DFT results

| formula | symmetry | system | theory | remark | result | measured |
|---|---|---|---|---|---|---|
| TaC | Cmcm | - | HSE | - | volume 12 Å³ per atom | TaC (Fm-3m): volume = 11.04 Å³/atom (diffraction) |
| Lu₂InSn₃O₆ | C2/m | -1% (010) biaxial strain | GGA-PBEsol | - | volume 16 Å³ per atom | - |
| monoclinic wolframite ScNbO₄ | - | - | SevenNet-l3i5+D3(BJ) (machine-learned potential) | - | volume 12 Å³ per atom | - |
| Ra2SO | Imm2 | - | LDA | doubtful: it includes the strain energy of another functional's geometry | mixing enthalpy with respect to P63/mmc RaO and P63/mmc RaS 102.8 meV/atom | - |
| HgS | P6₃mc | - | GGA-PBEsol | - | volume 25 Å³ per atom | HgS (F-43m): volume = 25.05 Å³/atom (diffraction) |
| CsCaLaI₆ | P312 | - | vdW-DF3-opt1 | doubtful: it relaxed to a cell whose proportions differ from the given one's by over 8% | calculated Eg (direct) 3.550 eV | - |
| Al3AsSb2 | I-4m2 | - | optB86b-vdW | - | bulk modulus K 57 GPa | - |
| SrZnSb | C2/m | - | GGA-PBEsol | - | mh* (harmonic average over directions) 0.290 m_0; GH 19.44 GPa; VRH Young's modulus 50.44 GPa; Poisson's ratio (Hill) 0.297; speed of sound (longitudinal, polycrystalline) 3.557 km/s | - |
| PtCuPTe₂ | Cmc2₁ | - | r²SCAN | - | formation enthalpy -0.3 eV atom⁻¹ | - |
| NbZn₂Mg | P4/mmm | - | optB86b-vdW | - | volume 16 Å³ per atom | - |
| CaZr₂Pt₃ | P4/mmm | - | WC | - | density of states within about 0.2 eV of the Fermi energy 0.736 states/eV per atom | - |
| Ag₂PbTiS₂Se₂ | C2 | lattice parameters set to Ag₂PbSnS₂Se₂ values | GGA-PBEsol | doubtful: the gap is so narrow that the bands may be crossed or inverted | calculated bandgap energy 0.1 eV | - |
| La2PdSi3 | Pmm2 | - | HSE | - | calculated bandgap energy 0.0 eV | - |
| MgInBi | F-43m | - | WC | doubtful: the gap is so narrow that the bands may be crossed or inverted | calculated Eg (direct) 0.025 eV | - |
| KGaSnSeS₃ | P1 | - | GGA-PBEsol | without LO-TO splitting | highest optical phonon frequency at Γ 356 cm⁻¹ | - |
| Al₃BN₂As₂ | P3m1 | - | HSE | - | density of states within about 0.2 eV of the Fermi energy 0.059 states/eV per atom; GH 75.54 GPa; VRH Young's modulus 190.2 GPa; elastic stiffness constant C11 244.2 GPa; elastic stiffness constant C12 70.67 GPa; elastic stiffness constant C13 64.01 GPa | - |
| RuTiAl | I4mm | under +2.25% shear between [110] and [001] | vdW-DF2 | - | magnetic moment per atom 0.1 Bohr magnetons per atom | - |
| PrCrO₃ | R-3c | - | HSE | - | maximum site-projected spin moment 2.408 μB | PrCrO3 (orthorhombic perovskite, Pnma): ordered moment = 2.34 μB (for Cr, 10 K, neutron powder diffraction) |
| Rb₄HClBr₂ | P2/m | - | r2SCAN+D4 | - | formation enthalpy -1.7 eV atom⁻¹ | - |
| CuAl₃ | C2/c | - | GGA-PBEsol | - | density of states within about 0.2 eV of the Fermi energy 0.347 states/eV per atom | - |
| Hg₂Zn₂Se₃Te | R3m | - | PET-OMAD-S (machine-learned potential) | - | volume 27 Å³ per atom | - |
| Ga₂PN | P4/mmm | -1.2% (001) biaxial strain | HSE | without LO-TO splitting | highest optical phonon frequency at Γ 369 cm⁻¹ | - |
| Ga2CO | R-3m | - | GGA-PBEsol | - | lowest zone-center optical phonon frequency (negative if imaginary) 62.74 cm⁻¹ | - |
| GaAl₄N₂As₃ | R3m | - | HSE | - | density of states within about 0.2 eV of the Fermi energy 0.026 states/eV per atom | - |
| N | P6₃/mmc | - | HSE06+D3 | - | lowest zone-center optical phonon frequency (negative if imaginary) -38.78 cm⁻¹ | - |
| LiIn₂NbO₆ | R3 | - | GGA-PBEsol | - | electron band mass 0.46 m_0 | - |
| HgCPN | P21/m | - | rVV10 | - | mh* (harmonic average over directions) 1.071 m_0; GH 7.15 GPa; VRH Young's modulus 19.12 GPa; highest Γ-point phonon frequency of the simulation cell 2071 cm⁻¹; Poisson's ratio (Hill) 0.336; speed of sound (longitudinal, polycrystalline) 2.380 km/s | - |
| SrPb₂SnO | P4/mmm | lattice parameters set to Ba₂SrSnO values | GGA-PBEsol | - | lowest zone-center optical phonon frequency (negative if imaginary) -145.0 cm⁻¹ | - |
| SnZn4S5 | Imm2 | - | HSE | - | formation enthalpy -0.8 eV atom⁻¹ | - |
| ZrPdSn | F-43m | - | LDA | - | calculated bandgap energy 0.5 eV | - |
| WSn | P6/mmm | - | WC | - | density of states within about 0.2 eV of the Fermi energy 0.573 states/eV per atom | - |
| TiSnTaSe6 | P3m1 | +2% biaxial strain in the (10-10) plane | vdW-DF-C09 | - | density of states within about 0.2 eV of the Fermi energy 0.338 states/eV per atom | - |